compound, space group, system, measured, theory, calculated Eg (direct) [eV]
Cd2 O8 S1 Se1, Amm2, -, -, HSE06@PBE, 4.114
rutile tin(IV) oxide, P42/mnm, -, band gap = 3.5 eV (n-type electrode), GW (G0W0 from PBE), 1.735
ordered ScIn0.5Al0.5O3, R3, under 6 GPa pressure, -, GW (G0W0 from PBEsol), 5.840
silicon(IV) oxide, P42/mnm, at the lattice parameters of GeO2, -, HSEsol, 4.062
ordered Sn0.5Ge0.5O, P4mm, -, -, r²SCAN+rVV10, 2.118
MgF2, Imma, started as Imma, MgF2 (P42/mnm): band gap = 12.0 eV, HSE06@PBE, 8.641
Ge1 N4 O1 Se1 Si3, P1, -1.5% equibiaxial strain in (100), -, PBE0@PBE, 5.755
ordered Sb2Se1.5Te1.5, -, "freestanding sheet, uniaxial Δa/a0 = +1.5%, with a the shortest lattice vector", -, HSE06@PBE, 1.212
barium zinc oxysulfide, Cmcm, -, -, HSE06@PBE, 3.662
ordered Mg0.5Zn0.5O, P3m1, under 16 GPa pressure, "Mg0.5Zn0.5O (alloy, P63mc): band gap = 4.5 eV (film)", PW91, 2.370
Al1 Ga1 O3, R-3c, -, "Al1 Ga1 O3 (alloy, R-3c): band gap = 6.45 eV (film, XPS energy-loss onset)", HSE06 hybrid DFT, 4.831
alpha-GeTe, R3m, at 4 GPa, -, LDA (VWN), 0.432
ordered Ba0.5Sr0.5TiO3, Amm2, -, "Ba0.5Sr0.5TiO3 (alloy, Pm-3m): smallest direct gap = 3.96 eV (film, optical transmittance)", HSE06 hybrid DFT, 3.779
Ag2 Ba1 Se4 Sn1, I222, "+3% [001] uniaxial strain, lateral dimensions fixed", -, DFT (PBE), 0.492
ordered In0.5Ga0.5S, R3m, -, -, vdW-DF-cx, 0.943
zinc-blende ZnTe, -, +1.5% equibiaxial strain in (110), unstrained ZnTe (F-43m): band gap = 2.3 eV (300 K), GW (G0W0 from PBE), 2.042
Al1 Ga3 N6 Sc2, P3m1, -, -, HSEsol, 3.075
Sc2In2GaN5, R3m, +1.5% biaxial strain in the (0001) plane, -, DFT-LDA, 1.926
O4 Si1 Zr1, Pmmn, -, -, GW (G0W0 from PBEsol), 4.003
K1 La1 S4 Si1, P21/m, "(001) plane strained biaxially by +2.4%, remaining dimensions unchanged", -, HSE06@PBE, 4.113
rutile HfO2, P42/mnm, -, "HfO2 (monoclinic, P21/c): smallest direct gap = 5.61 eV (powder, 300 K, diffuse reflectance)", r2SCAN meta-GGA, 4.528
HfZrS4, P-3m1, at 4 GPa, -, PBE0@PBE, 2.909
zinc-blende gallium(III) antimonide, -, -, "band gap = 0.72 eV (cubic, 300 K)", PW91, 0.193
Al1 B2 P3, Imm2, -, -, HSE06@PBE, 1.501